Computed values

## Ti6CN5 (space group No. 10), +3% uniaxial strain along [010], other dimensions held
PBEsol results
strain energy per atom: 13.41 meV/atom
applied uniaxial stress (σ > 0 for tension): 15.16 GPa

## Ti4NbN5 (space group No. 12)
GFN1-xTB (tight binding) results
lowest optical-branch frequency at the BZ center (negative for an imaginary mode): 119.2 cm-1

## ThCu2Si2 (space group No. 139)
LDA results
average DOS within approximately ±0.2 eV of the Fermi level: 0.290 states/eV per atom

## Cu3ZnSSe3 (space group No. 6)
AM05 results
average DOS within approximately ±0.2 eV of the Fermi level: 0.750 states/eV per atom

## Rb4CuAsBr3 (space group No. 187)
PBEsol results
remark: doubtful: it includes the strain energy of another functional's geometry
E_form: -1.13 eV atom⁻¹

## W3Ti4MoSi8 (space group No. 6), +0.8% biaxial strain in the (010) plane
r2SCAN results
a: 6.094 Å
length of lattice vector b: 3.887 Å
c lattice constant: 9.755 Å
ρ_calc: 7.643 g cm⁻³
nearest-neighbor distance averaged over all atoms: 2.498 Å
min. W–1NN distance: 2.495 Å

## Cr2Nb2C3Si (space group P3m1), +1% biaxial strain in the (0001) plane
LDA results
volume per atom: 10.7 Å3/atom

## L12 NbRu3
PBE results
average DOS within approximately ±0.2 eV of the Fermi level: 1.145 states/eV per atom
⟨vF⟩: 4.772 10⁵ m/s
G_Hill: 130.6 GPa
VRH Young's modulus: 338.3 GPa
C11: 388.7 GPa
C12: 218.4 GPa

## In3GaP4 (space group P-43m), -3.6% uniaxial strain along [110], other dimensions held
r2SCAN+D3(BJ) results
calculated electronic band gap: 1.28 eV
experiment: In0.75Ga0.25P (P63mc): band gap 1.6 eV (nanostructure, 10 K, photoluminescence assigned to band-to-band emission)

## Cd2SSe (space group No. 166)
revPBE results
remark: doubtful: it includes the strain energy of another functional's geometry
E − E(P4/mmm): -9.84 meV/atom

## InGaBi2 (space group No. 156), on the lattice of InGaSb2
LDA results
average DOS within approximately ±0.2 eV of the Fermi level: 0.094 states/eV per atom

## RuNiCo2 (space group No. 123)
LAK results
magnetic moment per atom: 1.64 μB/atom

## SnSiO4 (space group No. 7), -2% biaxial strain in the (001) plane
TPSS results
volume per atom: 15.7 Å3/atom

## CdSn2ZnO4 (space group No. 44), at 3 GPa
r2SCAN+rVV10 results
electron band mass: 0.75 m0

## SrMgCuP2 (space group P3m1)
PBEsol results
E_form: -0.66 eV atom⁻¹

## RuC2 (space group No. 59)
PBE results
volume per atom: 9.8 Å3/atom

## Y2ScBN4 (space group No. 8)
PBE results
volume per atom: 17.4 Å3/atom

## CdHgBr4 (space group No. 115), +1.5% biaxial strain in the (001) plane
PBE+D3(BJ) results
strain energy per atom: 0.721 meV/atom
⟨σ∥⟩ (tension positive): 0.246 GPa

## Pb3CdSe4 (space group No. 12)
r2SCAN results
a: 14.18 Å
length of lattice vector b: 4.280 Å
c lattice constant: 7.448 Å
ρ_calc: 7.835 g cm⁻³
nearest-neighbor distance averaged over all atoms: 2.945 Å
β angle of the conventional unit cell: 100.1 degrees

## MgZnO2 (space group No. 156), +3% uniaxial strain along [11-20]
RPBE+D3 results
calculated minimum vertical band gap: 1.787 eV
experiment: MgZnO2 (alloy, P63mc): band gap 4.5 eV (film)

## Ni (space group No. 225)
r2SCAN results
average DOS within approximately ±0.2 eV of the Fermi level: 1.289 states/eV per atom
⟨vF⟩: 3.423 10⁵ m/s
spin polarization P close to the Fermi level: -77.46 %
largest local magnetic moment (spin contribution): 0.712 Bohr magnetons
experiment: ordered moment 0.6 μB (fcc, for Ni, 0 K, neutron diffraction)

## BaO (space group No. 129)
rev-vdW-DF2 results
calculated electronic band gap: 3.57 eV
experiment: BaO (cubic, Fm-3m): band gap 3.8 eV (300 K)

## CuPt-ordered In2PAs
PBEsol results
remark: doubtful
C44: 24.85 GPa
VRH Poisson's ratio: 0.295
calculated Vickers hardness (empirical relation): 4.198 GPa
speed of sound (longitudinal, polycrystalline): 4.290 km s⁻¹
transverse sound velocity vt of the polycrystalline aggregate: 2.313 km s⁻¹
Debye temperature from elastic wave velocities: 256.9 K

## W3MoO12 (space group No. 25), +1.6% biaxial strain in the (001) plane, other dimensions held
PBEsol results
nearest-neighbor distance averaged over all atoms: 1.833 Å
min. W–1NN distance: 1.757 Å
longest W–neighbour distance in the first coordination sphere: 1.920 Å

## BaTaAu4Al4 (space group No. 99)
PET-OMat-S (machine-learned potential) results
B0: 81 GPa

## Al4TeSe2S (space group No. 156), +1.5% shear strain between [1-100] and [11-20]
PBE+D3(BJ) results
electron band mass: 0.44 m0

## beta-CoAl, +0.5% biaxial strain in the (001) plane
PBE results
volume per atom: 11.7 Å3/atom

## ZrMoN2 (space group P-3m1), +3% biaxial strain in the (11-20) plane
WC results
average DOS within approximately ±0.2 eV of the Fermi level: 0.299 states/eV per atom

## MoReSe4, freestanding sheet
PBEsol results
E_vac − EF: 4.35 eV

## BiVAl2O6 (space group No. 146)
PET-OMat-S (machine-learned potential) results
G_Hill: 75.65 GPa
VRH Young's modulus: 196.7 GPa
C11: 316.0 GPa
C12: 145.9 GPa
C13: 80.57 GPa
C33: 255.6 GPa

## Pt3PdGeSi3 (space group No. 6), +3% biaxial strain in the (010) plane
PBE results
calculated electronic band gap: 0.00 eV

## ferrite (Fe)
LDA+SOC results
magnetic moment per atom: 2.17 μB/atom
experiment: saturation moment per atom 2.2 μB (bcc)